Computed values

Formula	Space group	System	Method	Remark	Result	measured
cubic MgTe	#225	-	r2SCAN meta-GGA	-	direction-averaged lattice contribution to the thermal conductivity at 300 K 4.927 W/mK; lattice thermal conductivity (κ_xx + κ_yy + κ_zz)/3 at 300 K with one isotope per element 5.011 W/mK	-
trigonal AlGaN₂	#156	4 + 4 superlattice	r2SCAN meta-GGA	-	direction-averaged lattice contribution to the thermal conductivity at 300 K 132.4 W/mK; lattice thermal conductivity perpendicular to the c axis at 300 K 168.7 W/mK; lattice thermal conductivity in the c direction at 300 K 59.89 W/mK; lattice thermal conductivity (κ_xx + κ_yy + κ_zz)/3 at 300 K with one isotope per element 144.6 W/mK	-
trigonal Ge₂SSnTe₂	#156	at 4 GPa	PET-OMAD-S (machine-learned potential)	-	direction-averaged lattice contribution to the thermal conductivity at 300 K 2.042 W/mK; lattice thermal conductivity perpendicular to the c axis at 300 K 1.927 W/mK; lattice thermal conductivity in the c direction at 300 K 2.271 W/mK; lattice thermal conductivity (κ_xx + κ_yy + κ_zz)/3 at 300 K with one isotope per element 2.054 W/mK	-
orthorhombic GeO₈TiZr₂	#21	-	PET-OMAD-S (machine-learned potential)	-	direction-averaged lattice contribution to the thermal conductivity at 300 K 4.839 W/mK; lattice thermal conductivity (κ_xx + κ_yy + κ_zz)/3 at 300 K with one isotope per element 4.856 W/mK	-
Al2SbAs	P-4m2	3 + 3 superlattice	DFT (PBEsol)	-	direction-averaged lattice contribution to the thermal conductivity at 300 K 22.13 W/mK; lattice thermal conductivity perpendicular to the c axis at 300 K 25.95 W/mK; lattice thermal conductivity in the c direction at 300 K 14.49 W/mK; lattice thermal conductivity (κ_xx + κ_yy + κ_zz)/3 at 300 K with one isotope per element 22.34 W/mK	-
orthorhombic AlGaN₃Sc	#44	at 7.5 GPa	PET-OMAD-S (machine-learned potential)	-	direction-averaged lattice contribution to the thermal conductivity at 300 K 11.62 W/mK; lattice thermal conductivity (κ_xx + κ_yy + κ_zz)/3 at 300 K with one isotope per element 11.65 W/mK	-
CrVO4-type InO₄V	-	-	r2SCAN meta-GGA	-	direction-averaged lattice contribution to the thermal conductivity at 300 K 11.92 W/mK; lattice thermal conductivity (κ_xx + κ_yy + κ_zz)/3 at 300 K with one isotope per element 11.94 W/mK	-
trigonal Cd₃HgS₄	#156	-	PET-OMAD-S (machine-learned potential)	-	direction-averaged lattice contribution to the thermal conductivity at 300 K 3.218 W/mK; lattice thermal conductivity perpendicular to the c axis at 300 K 3.665 W/mK; lattice thermal conductivity in the c direction at 300 K 2.322 W/mK; lattice thermal conductivity (κ_xx + κ_yy + κ_zz)/3 at 300 K with one isotope per element 3.293 W/mK	-
rutile O₂Sn	-	-	PET-OMAD-S (machine-learned potential)	-	direction-averaged lattice contribution to the thermal conductivity at 300 K 36.58 W/mK; lattice thermal conductivity perpendicular to the c axis at 300 K 29.81 W/mK; lattice thermal conductivity in the c direction at 300 K 50.11 W/mK; lattice thermal conductivity (κ_xx + κ_yy + κ_zz)/3 at 300 K with one isotope per element 38.59 W/mK	thermal conductivity 0.311 W/(cm K) (ceramic, 315 K, 98 wt% O2Sn, bulk density 6.5 g/cm3), thermal conductivity 55 W/(m K) (rutile, in the basal plane), thermal conductivity 98 W/(m K) (along c, 300 K)
orthorhombic Al₃AsNP	#44	at 5 GPa	PET-MAD-S 1.6 (machine-learned potential)	-	direction-averaged lattice contribution to the thermal conductivity at 300 K 34.20 W/mK; lattice thermal conductivity (κ_xx + κ_yy + κ_zz)/3 at 300 K with one isotope per element 34.20 W/mK	-
NaLaSe2	R-3m	-	PET-MAD-S 1.6 (machine-learned potential)	-	direction-averaged lattice contribution to the thermal conductivity at 300 K 2.791 W/mK; lattice thermal conductivity perpendicular to the c axis at 300 K 3.550 W/mK; lattice thermal conductivity in the c direction at 300 K 1.272 W/mK; lattice thermal conductivity (κ_xx + κ_yy + κ_zz)/3 at 300 K with one isotope per element 2.826 W/mK	-
CaCd2Sb2	P-3m1	at 8 GPa	PET-OMAD-S (machine-learned potential)	doubtful	direction-averaged lattice contribution to the thermal conductivity at 300 K 1.948 W/mK; lattice thermal conductivity perpendicular to the c axis at 300 K 2.021 W/mK; lattice thermal conductivity in the c direction at 300 K 1.803 W/mK; lattice thermal conductivity (κ_xx + κ_yy + κ_zz)/3 at 300 K with one isotope per element 1.957 W/mK	CaCd2Sb2 (P-3m1) at ambient pressure: thermal conductivity 1.06 W/(m K) (295 K, less the electrons' part, measured total less a negligible Wiedemann-Franz part)